DFT results

With r2SCAN meta-GGA, we obtain for EuCdP2O7 in P-1 a volume of 12.9 Å³/atom.

Calculations on Cs2PCl7 in Fm-3m with r2SCAN+rVV10 yield a volume of 28.3 Å³/atom.

With r2SCAN meta-GGA, we obtain for Y2CoSi in Amm2 a volume of 21.7 Å³/atom.

Calculations on Ca3Y3ScS8 in R-3m with r2SCAN meta-GGA yield a volume of 22.9 Å³/atom.

Calculations on TmCr4Al8 in I4/mmm with r2SCAN meta-GGA yield a volume of 16.1 Å³/atom.

With r2SCAN+rVV10, we obtain for Y5SnTe5 in C2/m a volume of 31.6 Å³/atom.

With r2SCAN meta-GGA, we obtain for Ag5SbS6 in C2/m a volume of 19.4 Å³/atom.

With r2SCAN meta-GGA, we obtain for TmTiGe in P4/nmm a volume of 20.3 Å³/atom.

Calculations on NaTl2YCl6 in P2_1/c with r2SCAN+rVV10 yield a volume of 28.0 Å³/atom.

Calculations on Ba2AcUO6 in P2_1/c with r2SCAN+U yield a volume of 18.2 Å³/atom.

With r2SCAN meta-GGA, we obtain for FrGaO2 in Ima2 a volume of 18.6 Å³/atom.

Calculations on La4MgTe7 in Cm with r2SCAN+rVV10 yield a volume of 34.5 Å³/atom.

Calculations on Ba2FeS3 in Pnma with r2SCAN+rVV10 yield a volume of 26.3 Å³/atom.

With r2SCAN+U, we obtain for MgCd2NpO6 in P2_1/c a volume of 12.3 Å³/atom.

With r2SCAN meta-GGA, we obtain for CaHfPd2 in P4/mmm a volume of 20.2 Å³/atom.

With r2SCAN meta-GGA, we obtain for PuNi4Cd in F-43m a volume of 14.3 Å³/atom.

With r2SCAN meta-GGA, we obtain for Nb3Cl7 in Cmce a volume of 23.8 Å³/atom. When it is measured, the volume is 22.77 Å³/atom (diffraction).

With r2SCAN meta-GGA, we obtain for Rh2Te in P-62m a volume of 16.7 Å³/atom.

Calculations on CrPd2Au6 in C2/m with r2SCAN meta-GGA yield a volume of 16.6 Å³/atom.

With r2SCAN meta-GGA, we obtain for Sc3Mg2Ni2 in Cmmm a volume of 19.4 Å³/atom.

Calculations on Mg3GaN in Pm-3m with r2SCAN meta-GGA yield a volume of 15.4 Å³/atom.

With r2SCAN meta-GGA, we obtain for Sc5Zn2Sb in I4/mcm a volume of 21.2 Å³/atom.

With r2SCAN meta-GGA, we obtain for Y3Ge2Se in Immm a volume of 25.0 Å³/atom.

With r2SCAN meta-GGA, we obtain for Sr5Al10Si14O48 in P1 a volume of 13.6 Å³/atom.